formula  symmetry  system  experiment  theory  remark  result
Ga3Bi  P4mm  Sb substituting for Bi, 1 in 8  -  optB88-vdW  -  density of states within about 0.4 eV of the Fermi energy 0.469 states/eV per atom
(111)-oriented Ca$_{2}$Rh surface  Fm$\bar{3}$m  15.7 Å thick  -  r2SCAN+D3(BJ)-ATM+SOC  -  surface energy σ 0.7 J m⁻²
Sc$_{10}$As$_{3}$Se$_{3}$  P$\bar{6}$2m  neutral v$_\text{Se}$ center, relative to the pure elements, supercell of 32 atoms  -  HSE06  doubtful: it includes the strain energy of another functional's geometry  defect formation energy 4.5 eV
SrS$_{3}$  P$\bar{4}$2$_{1}$m  -  -  r2SCAN+D4  doubtful: it includes the strain energy of another functional's geometry  ΔE$_{f}$ -1.3 eV per atom
(101)-oriented W$_{4}$Pt$_{5}$Cu surface  P4/mmm  10.8 Å thick  -  r2SCAN+SOC  doubtful: it includes the strain energy of another functional's geometry  surface energy σ 2.7 J m⁻²
(001)-oriented Fe$_{4}$Zn$_{3}$ surface  I4/mmm  10.0 Å thick  -  PBEsol  -  density of states within about 0.2 eV of the Fermi energy 0.824 states/eV per atom; spin polarization P close to the Fermi level 26.75 %; highest spin moment of any atom 2.217 Bohr magnetons
(010)-oriented BaIn$_{2}$Ga surface  Amm2  5.0 Å thick  -  HSEsol  -  density of states within about 0.2 eV of the Fermi energy 0.486 states/eV per atom
Ca$_{2}$TaIr$_{4}$Si$_{3}$  P$\bar{4}$m2  neutral v$_\text{Si}$ center (4-fold site), relative to the pure elements, supercell of 30 atoms  -  SevenNet-l3i5 (machine-learned potential)  -  defect formation energy 3.0 eV
LiH$_{2}$AsOF$_{6}$  Imma  neutral v$_\text{F}$ center (site 1 of 2), cell size N$_{atoms}$ = 44  -  r2SCAN  -  M$_{tot}$ per cell 1 Bohr magnetons
YNi3Zn2  Cmmm  Ti substituting for Y, 1 in 6  -  r2SCAN+SOC  -  density of states within about 0.4 eV of the Fermi energy 0.638 states/eV per atom
LaYCu$_{2}$Si$_{2}$  -  (11$\bar{2}$0) surface slab, thickness ≈ 8 Å, indices referred to the ordered cell, Ni substituted for the outermost Cu  -  PBEsol  -  density of states within about 0.2 eV of the Fermi energy 0.644 states/eV per atom
Ti7WSn2C4P2  P3m1  middle pair  -  r2SCAN  -  lattice constant a 6.345 angstrom; lattice constant c 12.53 angstrom; closest separation of the W atom pair 4.260 angstrom
HfZr4C5  I4/mmm  (110) surface, 9.3 Å film  -  r2SCAN+SOC  doubtful: it includes the strain energy of another functional's geometry  surface energy σ 1.8 J m⁻²
SnS$_{2}$  R$\bar{3}$m  Fe$_\text{Sn}$ center (site 1 of 2), 1/12 substitution  -  r2SCAN+rVV10  doubtful: the run may have ended in a false, metastable or unconverged electronic or spin state  substitution energy 1.3 eV
Y$_{2}$CuAl$_{3}$  P6$_{3}$/mmc  -  -  r2SCAN  -  density of states within about 0.4 eV of the Fermi energy 0.581 states/eV per atom
Y6SbTe3S2  C2/m  -  -  HSE06  -  calculated bandgap 0.0 eV
NaIBr$_{3}$  P$\bar{1}$  -  -  N12-SX  doubtful  average electron effective mass 0.99 m0
Hf$_{2}$Zr$_{3}$Ti$_{5}$Zn$_{10}$  I4mm  -  -  r2SCAN+rVV10  -  cell volume per atom 16 A^3/atom
(001)-oriented TiMnSb surface  P4/nmm  18.1 Å thick  -  PBEsol  -  surface energy σ 0.7 J m⁻²
HfTi$_{4}$NbN$_{6}$  P4/mmm  -  -  MS-PBEl  -  density of states within about 0.4 eV of the Fermi energy 0.402 states/eV per atom
(110)-oriented Ti$_{2}$Ga$_{3}$ surface  P4/m  8.8 Å thick  -  r2SCAN+SOC  doubtful: it includes the strain energy of another functional's geometry  surface energy σ 2.1 J m⁻²
Li4SrAs2  R-3m  (11-20) surface, 8.7 Å film  -  r2SCAN  -  surface energy σ 0.8 J m⁻²
Ta$_{6}$Ni$_{7}$  R$\bar{3}$m  -  -  MACE-MPA-0 (machine-learned potential)  -  ΔE$_{f}$ -0.3 eV per atom
SnW$_{3}$Se$_{8}$  P$\bar{3}$m1  -  -  optB88-vdW  doubtful: it includes the strain energy of another functional's geometry  ΔE$_{f}$ -0.2 eV per atom
Li3As  P63/mmc  neutral Ar interstitial, 24-atom cell, As-rich  -  r2SCAN  -  defect formation energy 2.6 eV
orthorhombic AgCNS  -  -  AgCNS (C2/c): band gap 3.4 eV (powder, nanostructure, diffuse reflectance)  B3LYP  -  calculated widest gap in the density of states around E$_{F}$ 3.655 eV; calculated E$_{LUMO}$ − E$_{HOMO}$ 3.655 eV
Mg$_{4}$ZnCd$_{5}$Se$_{8}$Te$_{2}$  Cm  -  -  r2SCAN  doubtful: it includes the strain energy of another functional's geometry  mixing energy relative to Mg$_{2}$Zn$_{3}$Se$_{4}$Te and Mg$_{2}$Cd$_{3}$Se$_{4}$Te in the R3m structure 2.373 meV/atom
2H delafossite CuAlO$_{2}$  -  Ta$_\text{Cu}$ center, 12.5% Ta-doped  -  r2SCAN  -  calculated E$_{LUMO}$ − E$_{HOMO}$ 0.030 eV
Hg3Zn2Te5  I-4m2  (100) surface, 6.7 Å film  -  r2SCAN  -  CBM depth below vacuum 3.9 eV
Al$_{2}$Mo$_{5}$  R$\bar{3}$m  -  -  HSEsol  -  density of states within about 0.4 eV of the Fermi energy 0.564 states/eV per atom
InAlAsSb  Pmn21  (110) surface, 11.2 Å film  -  r2SCAN  -  valence band maximum below the vacuum level 5.2 eV
ThIrAl  P-62m  (10-10) surface, 18.5 Å film  -  MS0  doubtful: it includes the strain energy of another functional's geometry  surface energy σ 1.7 J m⁻²